First-principles data

| Crystal | Space group | System | Method | Remark | Result | observed |
|---|---|---|---|---|---|---|
| LiNi2TeO6 | P1 | - | DFT-r2SCAN | - | density 5.76 g/cm^3; cohesion energy 4.34 eV/atom | - |
| KLi$_2$Bi | Fm$\bar{3}$m, no. 225 | - | DFT-r2SCAN | - | density 4.40 g/cm^3; decomposition energy (negative if stable) 61 meV per atom; cohesion energy 2.12 eV/atom | - |
| zinc-blende CdTe | F-43m | - | QSGW with the vertex | - | vertex-corrected QSGW band gap 1.94 eV; smallest direct gap in vertex-corrected quasiparticle self-consistent GW 1.94 eV | band gap = 1.4 eV (zincblende), band gap = 1.5 eV (bulk) |
| LiOsO$_3$ (lithium osmate) | Pnma, no. 62 | - | a learned potential, which relaxed it where DFT didn't | - | average atomic volume at the MLIP-relaxed geometry 9.55 Å^3/atom; formation energy (MLIP relaxation, no DFT) -1.408 eV/atom; energy above hull after MLIP-only relaxation 11 meV per atom | - |
| BaCaSn | Pnma, no. 62 | - | DFT-HSE06 | - | formation energy -0.77 eV/atom | - |
| Li$_3$TaS$_4$ | P2/c, no. 13 | - | DFT-r2SCAN | - | total magnetic moment per atom 0.00 μB/atom | - |
| MnPdAs | Pnma, no. 62 | - | DFT-r2SCAN | - | average volume per atom 16.0 Å^3/atom | - |
| Rb$_2$CaTiF$_6$ | Fm$\bar{3}$m, no. 225 | - | DFT-HSE06 | - | calculated band gap 1.99 eV | - |
| BaWON2 | Amm2 | - | DFT-r2SCAN | - | formation energy -1.52 eV/atom | - |
| EuNi$_2$P$_2$ | I4/mmm, no. 139 | - | DFT-PBE | - | shear modulus 74 GPa; E-modulus 182 GPa | - |
| BaP$_2$N$_4$ | P6$_3$22, no. 182 | - | DD-r²SCANH with spin-orbit coupling | - | calculated band gap 4.92 eV | - |
| MnFeN$_2$ | F$\bar{4}$3m, no. 216 | - | DFT-r2SCAN | - | formation energy -0.30 eV/atom | - |
| LiV3O6 | P1 | - | G0W0@HSE06 | - | minimum spin-conserving direct band gap (HSE06+G0W0) 2.00 eV; splitting between majority- and minority-spin conduction band edges in HSE06-based G0W0 0.63 eV; QP energy gap E$_g$ from HSE06-based G0W0 1.90 eV; VBM spin splitting (G0W0, HSE06 starting point) 2.65 eV | - |
| RbOH·3H$_2$O | Amm2, no. 38 | - | r²SCAN+rVV10 | - | density 2.24 g/cm^3; decomposition energy (negative if stable) 37 meV per atom; cohesion energy 3.55 eV/atom | - |
| CaNiCo$_3$O$_8$ | R$\bar{3}$m, no. 166 | element: Li | r²SCAN+U | - | average binding energy E$_b$ of Li in the voids of the host lattice 3.86 eV/atom; average lithium insertion voltage 3.86 V; volume expansion upon Li insertion -7.8 %; inserted Li per f.u. 1; E$_{hull}$ of the Li-filled phase (that phase excluded from the hull) 62 meV per atom | - |
| Ti$_2$BeP | Pmn2$_1$, no. 31 | - | DFT-r2SCAN | - | average volume per atom 13.1 Å^3/atom | - |
| Pt$_3$VO$_8$ | P$\bar{3}$m1, no. 164 | - | DFT-r2SCAN | the magnetic order is undecided | total magnetic moment per atom 0.08 μB/atom | - |
| LuAgPb | P-62m | - | DFT-r2SCAN | - | total magnetic moment per atom 0.00 μB/atom | - |
| Mn$_2$C | P$\bar{3}$m1, no. 164 | - | DFT-r2SCAN | - | total magnetic moment per atom 1.70 μB/atom | - |
| orthorhombic Ce1 Co2 Ni2 Si1 | Cmmm | - | DFT-r2SCAN | - | formation energy -0.38 eV/atom | - |
| Hg2TeO3 | Pma2 | - | r²SCAN+D4 | - | density 7.96 g/cm^3; decomposition energy (negative if stable) 44 meV per atom | density = 8.108 g/cm³ (magnolite, calculated from X-ray cell) |
| TaIrGe | Pnma, no. 62 | - | DFT-r2SCAN | - | density 15.51 g/cm^3; decomposition energy (negative if stable) 304 meV per atom; cohesion energy 6.72 eV/atom; Fermi-level density of states 0.48 per eV per atom | - |
| CaSnO3 | Pnma | - | r²SCANh | - | average volume per atom 12.3 Å^3/atom | volume = 12.42 Å³/atom (diffraction) |
| Cs$_2$Te$_3$ | Cmc2$_1$, no. 36 | temperature: 200 | Boltzmann equation in PET-MAD, on a structure that the potential relaxed and DFT didn't | - | MLIP-BTE fraction of phonon thermal conductivity arising from intermode tunneling at 200 K 15 %; 4-phonon scattering normalised by total scattering for heat-transporting modes at 200 K (phonon Boltzmann equation, MLFF) 12 %; κ-weighted median phonon MFP (MLIP, BTE, 200 K) 10.7 nm | - |
| KPt$_3$PbS$_2$ | R$\bar{3}$m, no. 166 | - | r²SCAN+rVV10 | - | total magnetic moment per atom 0.00 μB/atom | - |
| Cu$_3$(PO$_4$)$_2$ (copper(II) phosphate) | P$\bar{1}$, no. 2 | element: Li | DFT-r2SCAN | - | average binding energy E$_b$ of Li in the voids of the host lattice 3.01 eV/atom; average lithium insertion voltage 3.01 V; volume expansion upon Li insertion 11.7 %; inserted Li per f.u. 2; E$_{hull}$ of the Li-filled phase (that phase excluded from the hull) 36 meV per atom | - |
| K2AgF6 | I4/mmm | - | DFT-r2SCAN | - | average volume per atom 15.7 Å^3/atom | - |
| TaS$_4$I | P2/m, no. 10 | - | r²SCAN+rVV10 | - | calculated band gap 0.00 eV | - |
| Li$_2$HfS$_3$ | Immm, no. 71 | - | rev-vdW-DF2 | the crystal is unstable | reaction energy for loss of sulfur as a solid 2.01 eV/atom | - |
| K$_2$Pt$_4$Zn$_3$ | Ibam, no. 72 | - | DFT-r2SCAN | - | formation energy -0.18 eV/atom | - |
| ZnWMoO4 | Ima2 | - | r²SCAN+U | - | average volume per atom 11.9 Å^3/atom | - |
| W$_2$ON$_2$ | R3m, no. 160 | - | r²SCAN+rVV10 | - | average volume per atom 10.9 Å^3/atom | - |